Calculated properties

GW (G0W0 from PBE) run on hexagonal BN, biaxially strained by +3% in the (0001) plane finished: calculated direct band gap = 4.798 eV [lab value: BN (hexagonal (h-BN), P63/mmc): smallest direct gap = 6.45 eV (film, doped, 300 K, photocurrent excitation spectroscopy)]